With r²SCAN, we obtain for Ag₄Al₃Ca₂Mg (#115) a lattice parameter a of 4.398 Å and a c lattice constant of 11.04 Å.
Calculations on Mn substituting for Fe (MnFe) (site 2 of 4) in CoFe₇ (#187) (x_Mn = 3.57%) with r²SCAN yield a lattice parameter a of 2.535 Å, a c lattice constant of 17.45 Å, a doped-site bond distance d_avg, averaged over the 12 nearest neighbours of 2.594 Å and a change in average atomic volume of 23.03 %.
With r²SCAN, we obtain for In substituting for Si (InSi) (site 3 of 5) in C₈Si₅Ta₃ (#6) (1/10 substitution) a lattice parameter a of 5.708 Å, a unit-cell edge length b of 3.216 Å, a c lattice constant of 10.62 Å, a doped-site bond distance d_avg, averaged over the 4 nearest neighbours of 2.202 Å and a change in average atomic volume of 2.930 %.
Calculations on Te substituting for Se (TeSe) in 2H-NbSe₂ (1/16 substitution) with r2SCAN+D3(BJ) yield a lattice parameter a of 3.479 Å, a c lattice constant of 12.94 Å, a doped-site bond distance d_avg, averaged over the 3 nearest neighbours of 2.810 Å and a change in average atomic volume of 1.608 %.
With r²SCAN, we obtain for AlAu₂Mn (#123) (remark: not the ground state) a lattice parameter a of 4.333 Å and a c lattice constant of 3.462 Å.
With GGA-PBEsol, we obtain for Fe₄NiPt₄ (#139) a lattice parameter a of 8.065 Å, a c lattice constant of 3.636 Å, a crystallographic density Dx of 14.92 g/cm^3, an average distance from each atom to its closest neighbor of 2.608 Å and a shortest interatomic contact of 2.594 Å.
With r²SCAN, we obtain for Pb substituting for Cu in Cu2GeS3 (Imm2) (1 in 10) a lattice parameter a of 3.923 Å, a unit-cell edge length b of 11.21 Å, a c lattice constant of 5.247 Å, a doped-site bond distance d_avg, averaged over the 4 nearest neighbours of 2.802 Å and a change in average atomic volume of 5.054 %.
Calculations on Pt substituting for Fe (PtFe) (next to 8 Fe) in D03 Fe₃Ge (x_Pt = 4.17%) with GGA-PBEsol yield a lattice parameter a of 5.663 Å, a doped-site bond distance d_avg, averaged over the 8 nearest neighbours of 2.500 Å and a change in average atomic volume of 1.662 %.
With r²SCAN, we obtain for GeIr₃ (#140) a lattice parameter a of 5.283 Å and a c lattice constant of 8.183 Å.
With r²SCAN, we obtain for Re substituting for W (ReW) (site 1 of 3) in MoTa₃W₃ (#8) (1/12 substitution) a lattice parameter a of 4.592 Å, a unit-cell edge length b of 3.204 Å, a c lattice constant of 15.96 Å, a doped-site bond distance d_avg, averaged over the 14 nearest neighbours of 2.945 Å and a change in average atomic volume of -0.248 %.
Calculations on CZn (#164) with r2SCAN+D3(BJ) yield a lattice parameter a of 2.473 Å and a c lattice constant of 9.663 Å.
With GGA-PBEsol, we obtain for Fe substituting for Co (FeCo) (site 1 of 2) in Co₆NbW (#187) (1/18 substitution) a lattice parameter a of 5.069 Å, a c lattice constant of 4.070 Å, a doped-site bond distance d_avg, averaged over the 12 nearest neighbours of 2.514 Å and a change in average atomic volume of 0.087 %.
Calculations on PtTe (#166) with r2SCAN+D3(BJ) yield a lattice parameter a of 3.959 Å, a c lattice constant of 20.16 Å, a crystallographic density Dx of 11.75 g/cm^3, an average distance from each atom to its closest neighbor of 2.597 Å and an average distance d_avg from Te to the 3 nearest atoms of 2.597 Å. In the lab, PtTe (R-3m) shows a = 3.953, c = 19.794 Å (single crystal, 200 K, single-crystal X-ray diffraction).
With r²SCAN, we obtain for S substituting for O (SO) (next to 2 Ru and 1 W) in O₅RuW (#38) (1/20 substitution) (remark: doubtful: the cells may differ in a second way, such as a distortion that only some of them made, so their differences needn't come from the stated change) a lattice parameter a of 3.692 Å, a unit-cell edge length b of 4.122 Å, a c lattice constant of 12.34 Å, a doped-site bond distance d_avg, averaged over the 3 nearest neighbours of 2.295 Å and a change in average atomic volume of 4.464 %.
With r²SCAN, we obtain for Zn substituting for Ga (ZnGa) in Ga₂MoTi₂ (#127) (1/12 substitution) a lattice parameter a of 6.774 Å, a c lattice constant of 3.410 Å, a doped-site bond distance d_avg, averaged over the 9 nearest neighbours of 2.625 Å and a change in average atomic volume of -0.040 %.
With r²SCAN, we obtain for Pb substituting for Sb (PbSb) in Cu₂LiSbSe₄ (#121) (1/4 substitution) a lattice parameter a of 5.751 Å, a c lattice constant of 11.40 Å, a doped-site bond distance d_avg, averaged over the 4 nearest neighbours of 2.672 Å and a change in average atomic volume of 0.259 %.
Calculations on I₄In₂Sr (#12) with r2SCAN+rVV10 yield a lattice parameter a of 15.24 Å, a unit-cell edge length b of 4.735 Å and a c lattice constant of 10.35 Å.
With r²SCAN, we obtain for In2AsSb (P1) a lattice parameter a of 4.480 Å, a unit-cell edge length b of 7.752 Å and a c lattice constant of 7.760 Å.
With r²SCAN, we obtain for CMo₆N₃Ti₂ (#5) a lattice parameter a of 6.007 Å, a unit-cell edge length b of 7.942 Å and a c lattice constant of 6.032 Å.
Calculations on La substituting for Ba (LaBa) (site 2 of 2) in hexagonal BaFeO₃ (1/6 substitution) with r²SCAN yield a lattice parameter a of 5.589 Å, a c lattice constant of 13.64 Å, a doped-site bond distance d_avg, averaged over the 12 nearest neighbours of 2.773 Å and a change in average atomic volume of -1.477 %.
With GGA-PBEsol, we obtain for CuPt₈ (#139) a lattice parameter a of 8.240 Å and a c lattice constant of 3.888 Å.
Calculations on Cr8Ru (I4/mmm) with r²SCAN yield a lattice parameter a of 8.570 Å and a c lattice constant of 2.852 Å.
With r²SCAN, we obtain for Ga3AlN3As (Pm) a lattice parameter a of 8.022 Å, a unit-cell edge length b of 3.347 Å and a c lattice constant of 8.051 Å.
With r²SCAN, we obtain for S substituting for N (4-fold site) in LaTaN2O (Fmm2) (1 in 12) a lattice parameter a of 8.015 Å, a unit-cell edge length b of 8.152 Å, a c lattice constant of 8.390 Å, a doped-site bond distance d_avg, averaged over the 2 nearest neighbours of 2.390 Å and a change in average atomic volume of 3.597 %.
With r²SCAN, we obtain for N substituting for S (NS) (next to 1 Ga and 3 Rh) in GaRh₅S₈ (#22) (1/16 substitution) a lattice parameter a of 9.316 Å, a unit-cell edge length b of 10.01 Å, a c lattice constant of 10.02 Å, a doped-site bond distance d_avg, averaged over the 4 nearest neighbours of 2.122 Å and a change in average atomic volume of -2.836 %.
Calculations on AlCl₄Hg₂In (#8) with r²SCAN yield a lattice parameter a of 6.163 Å, a unit-cell edge length b of 13.12 Å and a c lattice constant of 6.342 Å.
Calculations on Cd₅Se₂Te₄Zn (#156) with HSE yield a lattice parameter a of 4.492 Å and a c lattice constant of 22.05 Å.
Calculations on Al₂B₂GaN₅ (#44) with r²SCAN yield a lattice parameter a of 2.875 Å, a unit-cell edge length b of 14.26 Å and a c lattice constant of 4.206 Å.
Calculations on Zr substituting for vanadium (Zr_V) (next to 8 Ni and 4 V) in Ni₅V₃ (#55) (1/12 substitution) with r²SCAN yield a lattice parameter a of 5.155 Å, a unit-cell edge length b of 10.29 Å, a c lattice constant of 3.482 Å, a doped-site bond distance d_avg, averaged over the 12 nearest neighbours of 2.647 Å and a change in average atomic volume of 2.513 %.
Calculations on Gd substituting for Zr (GdZr) in scheelite-type GeO₄Zr (1/4 substitution) with GGA-PBEsol yield a lattice parameter a of 4.909 Å, a c lattice constant of 10.69 Å, a doped-site bond distance d_avg, averaged over the 8 nearest neighbours of 2.327 Å and a change in average atomic volume of 3.254 %.
With HSE, we obtain for N substituting for O (site 2 of 8) in SiO2 (C2/m) (1 in 24) a lattice parameter a of 10.43 Å, a unit-cell edge length b of 15.10 Å, a c lattice constant of 9.007 Å, a doped-site bond distance d_avg, averaged over the 2 nearest neighbours of 1.694 Å and a change in average atomic volume of 0.918 %.
Calculations on AgF₆Sb (#225) with r²SCAN yield a lattice parameter a of 8.610 Å, a crystallographic density Dx of 3.576 g/cm^3, an average distance from each atom to its closest neighbor of 1.964 Å and an average nearest-neighbor distance for fluorine atoms of 1.901 Å. Experiment gives AgF6Sb (KSbF6 type, cubic, Ia-3) a density of 4.75 g/cm³ (pycnometry).